Within r2SCAN, monoclinic In2SnV3O8 (space group Cc) is found to have a largest local spin magnetic moment μ_spin of 2.500 μB.

Within PBE+U, monoclinic Zn2Cr3FeO8 (space group C2/m) is found to have a largest local spin magnetic moment μ_spin of 4.290 μB.

Within r2SCAN, orthorhombic VTaO4 (space group Cmc21) (remark: not the ground state) is found to have a largest local spin magnetic moment μ_spin of 1.570 μB.

Within mBJ, Na2CoGeO4 (space group Pmn21) (spins ferromagnetic) is found to have a largest local spin magnetic moment μ_spin of 2.773 μB. When Na2CoGeO4 (phase not stated) is measured, the ordered moment is 3 μB (for Co, 1.2 K).

Within PBE, Zr3Mn8Zn (space group Cm) is found to have a largest local spin magnetic moment μ_spin of 1.840 μB.

orthorhombic SrMn2Nb2O9 (space group Cmc21) was studied in r2SCAN, where its largest local spin magnetic moment μ_spin equals 3.800 μB.

cubic K2NaFeF6 (space group Fm-3m) was studied in r2SCAN, where its largest local spin magnetic moment μ_spin equals 4.280 μB.

Within RPBE, orthorhombic vanadium monoselenide (space group Cmcm) (+2.25% shear, axes [010] and [001]) is found to have a largest local spin magnetic moment μ_spin of 2.227 μB.

tetragonal manganese dioxide (space group P42nm) (biaxially strained by +2% in the (001) plane, cell otherwise fixed) was studied in PBE, where its largest local spin magnetic moment μ_spin equals 2.542 μB and its average in-plane stress (tensile positive) equals 8.655 GPa. When unstrained MnO2 (rutile, P42/mnm) is measured, the ordered moment is 2.34 μB (for Mn, neutron scattering).

Within LDA (VWN), hexagonal gadolinia (biaxially strained by +1% in the (0001) plane, cell otherwise fixed) is found to have a largest local spin magnetic moment μ_spin of 6.876 μB.

Within LDA, rhombohedral CrCoCl3Br3 (space group R3) is found to have a largest local spin magnetic moment μ_spin of 2.587 μB and a reciprocal of the direction-averaged inverse hole effective mass of 3.013 m_e.

V4CuAs (space group P4/mcc) was studied in PBE, where its largest local spin magnetic moment μ_spin equals 0.150 μB.

Within r2SCAN, rhombohedral CdMnSSe (space group R3m) (+2% (0001) biaxial strain) is found to have a largest local spin magnetic moment μ_spin of 4.355 μB.

Within PBE+U, Eu2AgSi3 (space group Fddd) is found to have a largest local spin magnetic moment μ_spin of 6.740 μB.

Within LDA, cubic Ni4SiGeO8 (space group F-43m) (-4.5% (001) biaxial strain) is found to have a largest local spin magnetic moment μ_spin of 1.508 μB.

Within r2SCAN, hexagonal manganese(II) sulfide (space group P63/mmc) (+3.38% shear, axes [1-100] and [0001]) is found to have a largest local spin magnetic moment μ_spin of 4.228 μB. In the lab, unstrained MnS (α, Fm-3m) shows an ordered moment of 5 μB (for Mn, low temperature, neutron diffraction).

MnSe2 (space group Pa-3) was studied in HSE03, where its largest local spin magnetic moment μ_spin equals 1.202 μB. Experiment gives MnSe2 (pyrite, Pa-3) an ordered moment of 5 μB (for Mn).

Within r2SCAN, orthorhombic NaMnZn2F7 (space group Imma) is found to have a largest local spin magnetic moment μ_spin of 4.650 μB.

rhombohedral CuFeC2O6 (space group R-3) (-1.5% (0001) biaxial strain) was studied in PBE, where its largest local spin magnetic moment μ_spin equals 3.806 μB, its strain-induced change in total energy equals 3.739 meV per atom and its average in-plane stress (tensile positive) equals -3.716 GPa.

orthorhombic Gd2Ir3Si5 (space group Ibam) was studied in PBE+U, where its largest local spin magnetic moment μ_spin equals 6.900 μB.

tetragonal Na2MnZnSb2 (space group P-4m2) (biaxially strained by +3% in the (001) plane, cell otherwise fixed) was studied in PBE, where its largest local spin magnetic moment μ_spin equals 3.874 μB, its strain-induced change in total energy equals 9.512 meV per atom and its average in-plane stress (tensile positive) equals 1.997 GPa.

Within PBE, monoclinic Sr3Mn2P4 (space group C2/c) is found to have a largest local spin magnetic moment μ_spin of 2.390 μB.

spinel cobalt rhodite (biaxially strained by +2% in the (001) plane, cell otherwise fixed) was studied in PBEsol, where its largest local spin magnetic moment μ_spin equals 2.329 μB, its strain-induced change in total energy equals 10.91 meV per atom and its average in-plane stress (tensile positive) equals 8.285 GPa. As measured, CoRh2O4 (Fd-3m) has an ordered moment of 3.11 μB (for Co, at 4 K, by neutron diffraction, on a powder).

A nanosheet of CoCrS2Cl2 was studied in optB88-vdW, where its largest local spin magnetic moment μ_spin equals 2.929 μB.